Simulation summary

| Compound | Space group | System | Method | Mean atomic volume [A^3/atom] | measured |
|---|---|---|---|---|---|
| Fe7Ga | I4/mmm | +1.5% biaxial strain in the (110) plane | r2SCAN+rVV10 | 11.9 | - |
| SnB2ZrS3O3 | P1 | - | r2SCAN meta-GGA | 18.0 | - |
| Ni3Al2As | R-3m | - | DFT (PBEsol) | 12.5 | - |
| BiIn | F-43m | - | BLYP | 43.5 | BiIn (P4/nmm): volume 29.88 Å³/atom (diffraction) |
| SnAgLu2 | Fm-3m | - | r2SCAN-L | 23.7 | - |
| HfPdGeSi | Pmn21 | - | DFT (PBEsol) | 17.0 | - |
| PdFe3O | Pm-3m | - | SCAN | 11.7 | - |
| ordered Ge0.875Si0.125 | P-43m | - | r2SCAN meta-GGA | 22.4 | - |